{"formula": "In7BAs8", "sg": "Pmm2", "xc": "PBEsol", "V/N [Å^3/atom]": 26.1}
{"formula": "Ge₁₅C", "sg": "#38", "xc": "PBE", "V/N [Å^3/atom]": 22.2}
{"formula": "HfZrO₄ (HZO)", "sg": "#115", "xc": "PBEsol", "V/N [Å^3/atom]": 11.0}
{"formula": "CoPtNi", "sg": "#44", "case": "+2% (001) biaxial strain", "xc": "MACE-MPA-0 (machine-learned potential)", "V/N [Å^3/atom]": 13.1}
{"formula": "InGaSc₂N₄", "sg": "#160", "xc": "PBE", "V/N [Å^3/atom]": 14.3}
{"formula": "niobium iron antimonide half-Heusler", "xc": "r2SCAN", "V/N [Å^3/atom]": 17.4}
{"formula": "In₂Au₃Sb₅", "sg": "#160", "xc": "PBE", "V/N [Å^3/atom]": 33.2}
{"formula": "Mo", "sg": "Im-3m", "xc": "revPBE", "V/N [Å^3/atom]": 16.0, "experimental value": "volume = 15.58 Å³/atom (diffraction)"}